Task: estimate the r2SCAN meta-GGA result for monoclinic CsRbSc6In6(NO2)2F40 (space group Pm, No. 6).
Answer: E_form -3.10 eV/atom

Task: estimate the r2SCAN+rVV10 result for rhombohedral Cu2Ni3S4 (space group R3m, No. 160).
Answer: maximum local magnetic moment 1.27 Bohr magnetons, saturation magnetic polarisation J_s 0.00 T and spin polarization ratio at the Fermi energy (absolute value) 0.00 %

Task: estimate the r2SCAN meta-GGA result for monoclinic WRuIr2Pt (space group C2/m, No. 12).
Answer: E_form -0.28 eV/atom

Q: What does r2SCAN meta-GGA give for SiAs (space group Fd-3m)?
A: The average volume per atom is 39.2 Å³/atom.

Task: estimate the r2SCAN meta-GGA result for a (010) slab of orthorhombic BiPO4 (space group Cmcm, No. 63).
Answer: surface energy 0.59 J/m^2

Q: What does r2SCAN meta-GGA give for hexagonal GdBiO3 (space group P6_3/mmc, No. 194)?
A: The average volume per atom is 16.8 Å³/atom.

Q: What does r2SCAN meta-GGA give for a (112) slab of monoclinic W2Ga2Al2Si (space group C2/m, No. 12)?
A: The vacuum work function is 4.48 eV.

Task: estimate the r2SCAN meta-GGA result for Cs2RbScF6 (space group Fm-3m).
Answer: volumetric mass density 4.12 g cm⁻³, energy above the lowest-energy combination of other phases -21 meV/atom and cohesive energy per atom 4.71 eV/atom

Q: What does r2SCAN meta-GGA give for La4Co3GeC3 (space group Pm-3n)?
A: The modulus of rigidity is 44 GPa and the modulus of elasticity is 116 GPa.

Q: What does r2SCAN meta-GGA give for tetragonal TlAg2AsS4 (space group I-42m, No. 121)?
A: The volumetric mass density is 5.44 g cm⁻³, the energy above the lowest-energy combination of other phases is -3 meV/atom and the cohesive energy per atom is 3.05 eV/atom.

Q: What does r2SCAN meta-GGA give for monoclinic LaMn3AlN4 (space group P2_1/c, No. 14)?
A: The calculated E_g^dir is 0.56 eV.

Task: estimate the r2SCAN meta-GGA result for orthorhombic FeInO3 (space group Pna2_1, No. 33).
Answer: modulus of rigidity 43 GPa and modulus of elasticity 117 GPa

Q: What does r2SCAN meta-GGA give for orthorhombic CaRh2O4 (space group Pnma, No. 62)?
A: The average volume per atom is 10.9 Å³/atom.
In the lab, CaRh2O4 (Pnma) shows a volume of 10.48 Å³/atom (diffraction).

Q: What does r2SCAN+U+rVV10 give for monoclinic AgSbO2F2 (space group C2/c, No. 15)?
A: The average volume per atom is 12.7 Å³/atom.

Task: estimate the r2SCAN meta-GGA result for tetragonal Rb3Li(O2)4 (space group I4/mmm, No. 139).
Answer: average volume per atom 17.4 Å³/atom

Task: estimate the r2SCAN meta-GGA result for orthorhombic GaSi2 (space group Imm2, No. 44).
Answer: E_form 0.19 eV/atom

Q: What does r2SCAN meta-GGA give for cubic Co4Ni8CuZn3 (space group Pm-3m, No. 221)?
A: The net magnetization is 0.68 Bohr magnetons per atom.

Task: estimate the HSE06 hybrid DFT result for chalcopyrite MgGeAs2 (carriers: electrons).
Answer: effective mass m* of electrons along the axis of smallest mass from the HSE06 hybrid functional 0.11 m_e, HSE06 electron effective mass along the heaviest direction 0.12 m_e, assured DOS mass m_d* for electrons from HSE06 0.11 m_e, HSE06 Fermi surface complexity factor for electrons 0.9, assured Fermi surface complexity factor for electrons from HSE06 0.9 and smallest HSE06-calculated vertical energy difference between the electron band and the next band near the CB edge 0.22 eV

Q: What does r2SCAN meta-GGA give for Be4AlO4N (space group P1)?
A: The K_0 is 206 GPa.

Q: What does r2SCAN+U give for triclinic LiFeP2O7 (space group P-1, No. 2)?
A: The net magnetization is 0.00 Bohr magnetons per atom.

Task: estimate the r2SCAN+rVV10 result for monoclinic Ir2WO7 (space group P2_1/c, No. 14).
Answer: volumetric mass density 10.17 g cm⁻³, energy above the lowest-energy combination of other phases 48 meV/atom, cohesive energy per atom 5.83 eV/atom and electronic density of states at the Fermi level N(E_F) 0.30 per eV per atom

Task: estimate the r2SCAN meta-GGA result for monoclinic SrLaCuN2 (space group C2/m, No. 12).
Answer: average volume per atom 18.0 Å³/atom

Q: What does r2SCAN meta-GGA give for a (102) slab of orthorhombic WSi2 (space group Pnma, No. 62)?
A: The surface energy is 2.28 J/m^2.

Task: estimate the r2SCAN meta-GGA result for tetragonal KCo4O8 (space group I4/m, No. 87).
Answer: E_form -1.36 eV/atom